{"compound": "hexagonal-diamond Ge", "space_group": "P63/mmc", "lab value": "highest zone-centre phonon 299 cm⁻¹ (4-layer polytype, powder, Raman)", "method": "DFT (PBEsol)", "remark": "without LO-TO splitting", "highest optical phonon frequency at Γ [cm⁻¹]": 299}
{"compound": "Cd2SSe", "system": "2D form", "method": "PET-OMAD-S (machine-learned potential)", "remark": "without LO-TO splitting", "highest optical phonon frequency at Γ [cm⁻¹]": 225}
{"compound": "tetragonal Zn2CdTe3", "space_group": "I-4m2", "system": "+4.5% [001]/[110] shear strain", "method": "Stillinger-Weber (force field)", "remark": "without LO-TO splitting", "highest optical phonon frequency at Γ [cm⁻¹]": 270}
{"compound": "trigonal Ge3Sn", "space_group": "P-3m1", "system": "(0001) plane strained biaxially by +0.8%", "method": "SevenNet-l3i5 (machine-learned potential)", "remark": "without LO-TO splitting", "highest optical phonon frequency at Γ [cm⁻¹]": 217}
{"compound": "fluorite-type CoSi2", "space_group": "Fm-3m", "system": "ε = +1% along [111], all other strain components zero", "method": "PET-OMAD-S (machine-learned potential)", "remark": "without LO-TO splitting", "highest optical phonon frequency at Γ [cm⁻¹]": 335}
{"compound": "rhombohedral Y2O3", "space_group": "R-3c", "lab value": "Y2O3 (Ia-3): highest zone-centre phonon 592 cm⁻¹ (powder, Raman)", "method": "DFT-LDA", "remark": "without LO-TO splitting", "highest optical phonon frequency at Γ [cm⁻¹]": 597}
{"compound": "galena (PbS)", "space_group": "Fm-3m", "lab value": "highest zone-centre phonon 65 cm⁻¹ (at 300 K)", "method": "MS2", "remark": "without LO-TO splitting", "highest optical phonon frequency at Γ [cm⁻¹]": 61}
{"compound": "trigonal TaSSe", "space_group": "P3m1", "system": "fixed HfSSe cell", "method": "PBE+D3(BJ)", "remark": "without LO-TO splitting", "highest optical phonon frequency at Γ [cm⁻¹]": 309}